| compound | symmetry | case | functional | remark | result | measured |
|---|---|---|---|---|---|---|
| lanthanum zirconate (La2Zr2O7) | No. 12 | - | DFT (PBEsol) | - | computed minimum direct energy gap 4.202 eV | - |
| RbKNaRhH6 | No. 156 | - | DFT (PBEsol) | - | softest optical mode frequency at q = 0 (negative if unstable) 70.55 cm^-1; orientationally averaged electronic relative permittivity ε_r,∞ 2.900; long-wavelength index of refraction (isotropic average) 1.703; signed birefringence (n_ε − n_ω) -0.038 | - |
| ZnAlNO | Pca21 | - | DFT (r2SCAN) | - | softest optical mode frequency at q = 0 (negative if unstable) 126.4 cm^-1; orientationally averaged electronic relative permittivity ε_r,∞ 4.107; long-wavelength index of refraction (isotropic average) 2.027 | - |
| TiPt3S3Se5 | No. 6 | - | r2SCAN+D3(BJ) | - | ρ 7.449 g/cm³; mean nearest-neighbor separation 2.430 Å; unit-cell edge length a 6.180 Å; b-axis length 3.608 Å; length of lattice vector c 11.24 Å; conventional unit cell angle β 90.88 deg | - |
| Ca2Pd3 | No. 71 | - | PET-OMat-S (machine-learned potential) | without LO-TO splitting | maximum zone-center phonon frequency (no LO-TO splitting) 215 cm^-1 | - |
| TaNbWMo | No. 99 | - | DFT (LDA) | - | E_form -0.13 eV/atom | - |
| LiRhSe2 | No. 164 | - | PBEsol on HSE06 bands + spin-orbit coupling | - | isotropically averaged electron mobility μ_e at 300 K 84.72 cm²/(V s); in-plane (basal) electron mobility at 300 K 91.64 cm²/(V s); electron mobility μ_e in the c direction at 300 K 70.87 cm²/(V s); μ_p at 300 K (isotropic average) 56.65 cm²/(V s); hole mobility perpendicular to the c axis at 300 K 55.25 cm²/(V s); hole mobility parallel to c at T = 300 K 59.45 cm²/(V s) | - |
| PdAl2 | No. 225 | - | PET-MAD-S 1.6 (machine-learned potential) | without LO-TO splitting | maximum zone-center phonon frequency (no LO-TO splitting) 273 cm^-1 | - |
| In4AlAs4Sb | R3m | +2.25% shear strain between [1-100] and [11-20] | DFT (PBEsol) | - | E_strained − E_unstrained 1.305 meV/atom; shear stress component 0.665 GPa | - |
| Ti4CO | P2/m | - | rev-vdW-DF2 | - | electronic density of states near the Fermi level (within about 0.2 eV) 0.920 states/eV per atom | - |
| In4Ga2N5As | No. 156 | - | DFT (PBEsol) | - | K_0 118 GPa | - |
| alpha-Zn2V2O7 | C2/c | - | hybrid DFT (HSE06) | - | computed E_g 4.04 eV | - |
| AuInTe2 | No. 115 | - | DFT (PBEsol) | without LO-TO splitting | maximum zone-center phonon frequency (no LO-TO splitting) 165 cm^-1 | - |
| Mo2RuAl3 | No. 194 | - | DFT (r2SCAN) | - | intrinsic resistivity at 300 K 43.1 uOhm cm | - |
| PtCd2 | Fm-3m | - | PET-MAD-S 1.6 (machine-learned potential) | without LO-TO splitting | maximum zone-center phonon frequency (no LO-TO splitting) 136 cm^-1 | - |
| BaCuAuF6 | No. 5 | - | SevenNet-0 (machine-learned potential) | without LO-TO splitting | maximum zone-center phonon frequency (no LO-TO splitting) 521 cm^-1 | - |
| Y2TiNbGe2 | P-4m2 | on the lattice of Sc2TiNbGe2 | DFT (PBEsol) | - | computed E_g 0.00 eV | - |
| YRh | No. 11 | - | BLYP | - | atomic volume 22.4 Å³ per atom | YRh (Pm-3m): volume 19.77 Å³/atom (diffraction) |
| SrCa2Se3 | No. 164 | - | hybrid DFT (HSE06) | - | computed E_g 3.03 eV | - |
| MnCoPtNi | No. 47 | (001) biaxial strain, ε = -0.75% | optB86b-vdW | - | electronic density of states near the Fermi level (within about 0.2 eV) 1.149 states/eV per atom; average v_F 2.639 10⁵ m/s; degree of spin polarisation around E_F 33.64 %; largest local spin magnetic moment μ_spin 2.872 μB; E_strained − E_unstrained 1.511 meV/atom; ⟨σ_∥⟩ (tension positive) -2.515 GPa | - |
| BaMg2As2O8 | R-3 | at 4.5 GPa | SevenNet-l3i5 (machine-learned potential) | - | atomic volume 12.6 Å³ per atom | - |
| Ti2SiMoC4 | No. 156 | - | PET-OMat-S (machine-learned potential) | without LO-TO splitting | maximum zone-center phonon frequency (no LO-TO splitting) 721 cm^-1 | - |
| AgCuAl4 | No. 156 | - | EAM (force field) | without LO-TO splitting | maximum zone-center phonon frequency (no LO-TO splitting) 297 cm^-1 | - |
| TaMoRu3Pt3 | No. 187 | - | DFT (r2SCAN) | - | basal-plane ρ_e-ph at 300 K 26.33 uOhm cm; 300 K lattice-scattering resistivity along c 17.67 uOhm cm; dimensionless electron–phonon coupling λ_el-ph 0.390; electronic MFP λ_e (T = 300 K) 7.517 nm | - |
| LuCuSn | No. 194 | - | DFT (r2SCAN) | without LO-TO splitting | maximum zone-center phonon frequency (no LO-TO splitting) 214 cm^-1 | - |
| ordered In0.5Ga0.5Se | No. 11 | - | r2SCAN+SOC | - | computed E_g 0.71 eV | - |
| Pb3ZnSTe3 | No. 160 | - | hybrid DFT (HSE06) | doubtful: this method may have relaxed the cell to another structure than the given one | computed minimum direct energy gap 1.142 eV | - |
| thallium hafnium bromide (Tl2HfBr6) | No. 12 | - | DFT (r2SCAN) | - | orientationally averaged electronic relative permittivity ε_r,∞ 4.069; long-wavelength index of refraction (isotropic average) 2.017 | - |
| Y3Sc2GaN6 | No. 12 | - | DFT (LDA) | doubtful: it includes the strain energy of another functional's geometry | E_form -1.82 eV/atom | - |
| MnNi2CuN | No. 123 | - | MACE-MPA-0 (machine-learned potential) | not the ground state | atomic volume 10.9 Å³ per atom | - |
| Al3CuNi2 | Imma | - | BEEF-vdW | - | E_form -0.36 eV/atom | - |
| strontium peroxide (SrO2) | No. 71 | at 10 GPa | DD-r2SCANH | - | computed E_g 6.13 eV | - |